Calculated properties

At the DFT-PBEsol level, ordered Ba<sub>0.5</sub>Sr<sub>2.5</sub>Au<sub>2</sub>Zn<sub>2</sub>As<sub>4</sub> [C2/m] shows a calculated band gap E<sub>g</sub> of 0.00 eV.
At the DFT-PBEsol level, Heusler TiFe<sub>2</sub>Ga (+0.75% (001) biaxial strain) (remark: doubtful: the cells may differ in a second way, such as a distortion that only some of them made, so their differences needn't come from the stated change) shows a N(E) within ~0.2 eV of E<sub>F</sub> of 0.859 states/eV per atom.
At the DFT-PBEsol level, magnesium thallium hafnium telluride (MgTl<sub>2</sub>HfTe<sub>4</sub>) [I-42m] shows an average volume per atom of 31.6 Å³ per atom.
At the DFT (LDA) level, CrRhAs [P-62m] (spins parallel) (remark: doubtful) shows an average volume per atom of 13.8 Å³ per atom. Experimentally, CrRhAs (P-62m) has a volume of 14.58 Å³/atom (diffraction).